Computed values

Gd3AuO6 (P-1) by r²SCAN => volume per atom 14 Å³ per atom; vs lab value: volume 14.15 Å³/atom (diffraction)
V7Nb5O30 (P2, monoclinic) by r²SCAN => clamped-ion permittivity ε∞ computed with the r2SCAN functional 5.25
Al8CON6 (Pmn2_1, orthorhombic), (110) facet by G₀W₀@r2SCAN, with the vacuum from r2SCAN => ionisation energy of the most stable surface (G₀W₀) 6.89 eV, EA (G0W0, most stable surface) 1.25 eV
AlMgNaB14C6N8 (P3, trigonal) by r²SCAN => heat of formation -0.7 eV/atom
YCuZn2O4 (P-3m1) by r²SCAN => calculated smallest direct band-gap energy Eg,dir 2.07 eV
B144O23S (P3m1, trigonal), spin polarization neglected by r²SCAN => density 2.63 g cm⁻³, E_coh 6.41 eV/atom
CdTe (Pnnm, orthorhombic) by r2SCAN+rVV10 => density 5.87 g cm⁻³, formation energy ΔEcp relative to the most competing phases 40 meV per atom, E_coh 2.39 eV/atom; vs lab value: CdTe (F-43m): cohesive energy 99 kcal/mol; CdTe (cubic, F-43m): density 5.85 g/cm³
GaPt6U (Cmmm, orthorhombic) by r²SCAN => density 18.63 g cm⁻³, E_coh 5.94 eV/atom, DOS at the Fermi level 0.501 per eV per atom
CuYBaTe2Se (Cmcm, orthorhombic), neutral vacancy on the Te sublattice (V_Te), Te-rich by r2SCAN+rVV10 => formation energy E_f 3.5 eV
TcSb (P213) by HSE => calculated band gap 1.2 eV
CuAlO2 (P41212) by r²SCAN => net magnetization 0.0 μ_B/atom
TiWP3O12 (R3c, rhombohedral) by r2SCAN+U => net magnetization 0.0 μ_B/atom
BaLiSb (P6_3/mmc, hexagonal) by r2SCAN+rVV10 => volume per atom 32 Å³ per atom; vs lab value: volume 31.22 Å³/atom (293 K, diffraction)
Al6Y2Ca (I4_1/amd, tetragonal), compare: mixture by DFT-LDA => DFT-LDA atomic volume 19.52 Å³ per atom, energy of formation ΔEf (DFT-LDA) -0.493 eV/atom
CaFe2O4-type Al2MgO4, N dopant on an O site (N_O) by the study of a defect (r2SCAN, against HSE06's band edges) => defect formation energy for a midgap Fermi level, minimized over the allowed atomic chemical potentials 1.10 eV
TaSiAs (Pnma, orthorhombic) by r²SCAN => volume per atom 16 Å³ per atom; vs lab value: TaSiAs (P4/nmm): volume 16.03 Å³/atom (diffraction)